orthorhombic Ta₅Mo (Cmmm) by HSE (remark: without LO-TO splitting) => highest-frequency Γ mode without LO–TO splitting 207 cm-1
Y2N (R-3m) by rVV10 (remark: without LO-TO splitting) => highest-frequency Γ mode without LO–TO splitting 360 cm-1
NaCl-type MgSe, strained +1.8% in shear between [110] and [001] by GGA-PBEsol (remark: without LO-TO splitting) => highest-frequency Γ mode without LO–TO splitting 191 cm-1
WSiC2 (Pmc21) by SevenNet-0 (machine-learned potential) (remark: without LO-TO splitting) => highest-frequency Γ mode without LO–TO splitting 741 cm-1
tetragonal YRu₂GeAs (I4mm) by HSE (remark: without LO-TO splitting) => highest-frequency Γ mode without LO–TO splitting 301 cm-1
AgInTe2O8 (C2/m) by HSE (remark: without LO-TO splitting) => highest-frequency Γ mode without LO–TO splitting 876 cm-1
YZrGe (P4/nmm) by HSE (remark: without LO-TO splitting) => highest-frequency Γ mode without LO–TO splitting 252 cm-1
MgSnF6 (C2/m) by GGA-PBEsol (remark: without LO-TO splitting) => highest-frequency Γ mode without LO–TO splitting 622 cm-1
NaIn2I3 (Immm), -4.5% biaxial strain in the (010) plane by LDA (remark: without LO-TO splitting) => highest-frequency Γ mode without LO–TO splitting 191 cm-1
rhombohedral YTl₂InCl₆ (R3) by GGA-PBEsol (remark: without LO-TO splitting) => highest-frequency Γ mode without LO–TO splitting 257 cm-1
monoclinic Pb₃Ge₂HgTe₆ (C2/m) by GGA-PBEsol (remark: without LO-TO splitting) => highest-frequency Γ mode without LO–TO splitting 126 cm-1
orthorhombic PdNiAuIn (Pmmm), (001) biaxial strain, ε = -1% by HSE03 (remark: without LO-TO splitting) => highest-frequency Γ mode without LO–TO splitting 200 cm-1
hexagonal-diamond Ge (P6₃/mmc), strained +1.5% in shear between [0001] and [112̄0] by Tersoff (force field) (remark: without LO-TO splitting) => highest-frequency Γ mode without LO–TO splitting 333 cm-1 [measured: unstrained Ge (4-layer polytype, P63/mmc): highest zone-centre phonon 299 cm⁻¹ (powder, Raman)]
orthorhombic ordered Cd₀.₅Mg₀.₅S (Pmn2₁) by r²SCAN (remark: without LO-TO splitting) => highest-frequency Γ mode without LO–TO splitting 351 cm-1
orthorhombic SnPbGe₂ (Pmc2₁), (001) biaxial strain, ε = -1.6% by r²SCAN (remark: without LO-TO splitting) => highest-frequency Γ mode without LO–TO splitting 232 cm-1
cubic AuNi₇ (Fm3̄m) by EAM (force field) (remark: without LO-TO splitting) => highest-frequency Γ mode without LO–TO splitting 290 cm-1